formula  space group  case  functional  remark  result  experiment
tetragonal Hf3C2N  I4/mmm  -  HSE  doubtful: it includes the strain energy of another functional's geometry  ΔE_f -1.4 eV atom⁻¹  -
InAl2GaAsBi3  Pm  -  GGA-PBEsol  without LO-TO splitting  highest phonon wavenumber at q = 0 (without LO–TO splitting) 303 cm^-1  -
tetragonal Mn2FeGe  P4/mmm  -  GGA-PBEsol  -  ΔE_f -0.1 eV atom⁻¹  -
fct FePt  -  +3% uniaxial strain along [100], other dimensions held  GGA-PBEsol  -  calculated bandgap 0.0 eV  -
orthorhombic Ta2Pd  Fmmm  -  vdW-DF3-opt1  -  cell volume per atom 17 A^3/atom  -
Ba2Ga3Si  P6/mmm  -2% biaxial strain in the (11-20) plane  GGA-PBEsol  -  DOS within ~0.4 eV of E_F 0.518 states/eV per atom; strain energy 7.224 meV per atom; direction-averaged in-plane stress σ_ip (positive for tension) -2.267 GPa  -
ZrIrPtZn  I-4m2  -  GGA-PBEsol  -  electrical resistivity at 300 K 9 μΩ-cm  -
hexagonal Li5Pd  P-62m  on the lattice of Mg5Pd  LDA  -  calculated bandgap 0.0 eV  -
orthorhombic Y2RuNiZn  Imm2  -  PBEsol+DMFT  -  largest lasting magnetic moment of any d shell in the paramagnetic regime 0.072 Bohr magnetons; maximum instantaneous local moment of a d shell 1.446 Bohr magnetons; mass enhancement factor 1.128  -
tetragonal HfZrCu  P4/nmm  -  MACE-MPA-0 (machine-learned potential)  without LO-TO splitting  highest phonon wavenumber at q = 0 (without LO–TO splitting) 176 cm^-1  -
hcp Pd  P63/mmc  -  GGA-PBEsol  -  bulk modulus B 202 GPa  Pd (fcc, Fm-3m): bulk modulus 189 GPa
Ca2Bi2O7  C2/m  -  r²SCAN  -  average electron effective mass 0.44 m_e  -
monoclinic CdSnGeZnO4  Pm  +3% shear strain between [010] and [001]  GGA-PBEsol  without LO-TO splitting  highest phonon wavenumber at q = 0 (without LO–TO splitting) 590 cm^-1  -
tetragonal Ni2CuSi  I4/mmm  -  GGA-PBEsol  -  single-crystal elastic constant C13 203.3 GPa; single-crystal elastic constant C33 256.9 GPa; single-crystal elastic constant C44 115.5 GPa; directionally averaged bare plasma frequency 6.613 eV; in-plane Drude plasma frequency 5.635 eV; c-axis Drude plasma frequency 8.226 eV  -
ScTiRe4  F-43m  -  GGA-PBEsol  -  ν (Hill average) 0.381; longitudinal wave velocity of the polycrystalline aggregate 4.935 km s⁻¹; shear sound speed (polycrystalline) 2.166 km s⁻¹; Debye temperature from elastic wave velocities 286.6 K  -
cubic RbTaF6  Fm-3m  +3% uniaxial strain along [111]  r²SCAN  -  mean high-frequency relative permittivity 1.656; mean long-wavelength refractive index 1.287; n_e − n_o 0.002  -
Ti3Ta3C2N4  P3m1  -  MACE-MPA-0 (machine-learned potential)  -  single-crystal elastic constant C44 49.06 GPa; ν (Hill average) 0.377; longitudinal wave velocity of the polycrystalline aggregate 6.239 km s⁻¹; shear sound speed (polycrystalline) 2.776 km s⁻¹; Debye temperature from elastic wave velocities 428.2 K  -
KLa2NbO6  C2/m  +3% biaxial strain in the (010) plane  evGW0@r2SCAN  -  calculated bandgap 5.8 eV  -
tetragonal WRu3In2  P4/mmm  -  LAK  doubtful: it includes the strain energy of another functional's geometry  ΔE_f 0.0 eV atom⁻¹  -
trigonal HfSn2O6  P-31m  +2.4% uniaxial strain along [0001], other dimensions held  LC-ωPBE  -  calculated bandgap 10.6 eV  -
tetragonal CaAuZn2Ge  I4mm  -  MACE-MPA-0 (machine-learned potential)  -  cell volume per atom 20 A^3/atom  -
orthorhombic CaO2  Cmcm  -  HSE  -  calculated bandgap 4.5 eV  -
cubic Ca3PBr3  Pm-3m  -1.5% uniaxial strain along [001]  GGA-PBEsol  without LO-TO splitting  highest phonon wavenumber at q = 0 (without LO–TO splitting) 250 cm^-1  -
rhombohedral CdZn3Se4  R3m  +2.4% biaxial strain in the (11-20) plane  BLYP  -  min. optical phonon freq. at Γ (imag. as negative) 34.51 cm^-1  -
CuAu-ordered CuAlSe2  P-4m2  -  LDA  -  cell volume per atom 20 A^3/atom  CuAlSe2 (I-42d): volume 21.54 Å³/atom (diffraction)
trigonal Ti3S4Te2  P3m1  -  HSE06+D3(BJ)  -  ΔE_f -1.3 eV atom⁻¹  -
orthorhombic GaAl2N3  Immm  -0.75% biaxial strain in the (010) plane  r²SCAN  -  cell volume per atom 9 A^3/atom  -
orthorhombic BeZn4SeTe4  Imm2  +1.5% biaxial strain in the (001) plane, other dimensions held  DD-r2SCANH+SOC  -  calculated direct band gap 2.357 eV  -
rhombohedral NaLaLi2Cl6  R3  -  GGA-PBEsol  -  static dielectric constant 9  -
orthorhombic BaCaZnAs2  Cmc21  -  GGA-PBEsol  -  cell volume per atom 26 A^3/atom  -
BeInAlTe2Se2  C2  -  GGA-PBEsol  -  average distance d_avg from Se to the 3 nearest atoms 2.432 Å; average distance d_avg from Te to the 3 nearest atoms 2.614 Å  -
WC-type NbN  -  -  r²SCAN  without LO-TO splitting  highest phonon wavenumber at q = 0 (without LO–TO splitting) 535 cm^-1  -